DFT-r2SCAN gives orthorhombic YSc2N3 (space group Immm) (+1% uniaxial strain along [100], other dimensions held) (remark: without LO-TO splitting) an ω_max(Γ) of 546 cm^-1.
DFT (LDA) gives InTe (space group I4/mcm) a bulk modulus K of 30 GPa. As measured, InTe (I4/mcm) has a bulk modulus of 28.7 GPa (high-pressure diffraction).
PET-MAD-S 1.6 (machine-learned potential) predicts that tetragonal HfZrN2 (space group P4mm) (remark: without LO-TO splitting) has an ω_max(Γ) of 506 cm^-1.
HSE06@PBE predicts that orthorhombic BaPbSn2O6 (space group Amm2) (+1.6% biaxial strain in the (001) plane, other dimensions held) has a calculated Eg (direct) of 2.478 eV.
DFT-PBEsol predicts that rhombohedral PbSiSb2 (space group R3m) (on the lattice of PbSiBi2) has a mean density of states in a window of roughly ±0.2 eV centred on EF of 0.467 states/eV per atom.
DFT-PBE gives tetragonal Ti2TaRu3 (space group P4/mmm) a mean atomic volume of 15.0 A^3/atom.
PET-OMat-S+D3(BJ) (machine-learned potential) predicts that hexagonal In2SeS (space group P-6m2) (P-6m2 order with 0% unlike pairs) has an E_f of -0.54 eV/atom.
DFT-PBEsol predicts that monoclinic Pb3SeTe2 (space group C2/c) has an E_f of -0.42 eV/atom.
DFT-PBEsol gives monoclinic CuMn2BiSe4 (space group Cm) (+1% uniaxial strain along [010]) a CBM effective mass of 0.89 mₑ.
DFT-PBE gives orthorhombic Co2SnSi (space group Imm2) a mean atomic volume of 14.9 A^3/atom.
DFT-PBE predicts that Sn2GeSi (space group Pmm2) has an E_f of 0.11 eV/atom.
DFT-PBE predicts that tetragonal Na2CaOF2 (space group P4/mmm) (-0.5% biaxial strain in the (001) plane) has a mean atomic volume of 16.8 A^3/atom.
DFT-HSE06 predicts that tetragonal ZrVF6 (space group I4/mmm) has a largest atomic spin magnetic moment of 2.211 Bohr magnetons.
PW91 gives monoclinic HfCo2PdSi4 (space group Pm) (-2.25% biaxial strain in the (010) plane, other dimensions held) a mean density of states in a window of roughly ±0.2 eV centred on EF of 0.445 states/eV per atom.
vdW-DF-cx predicts that orthorhombic ZrWO5 (space group Pmn2_1) (+3.6% biaxial strain in the (010) plane, other dimensions held) has a CBM effective mass of 0.64 mₑ.
DFT-r2SCAN gives tetragonal PtCdS2 (space group P4/mmm) an E_f of -0.28 eV/atom.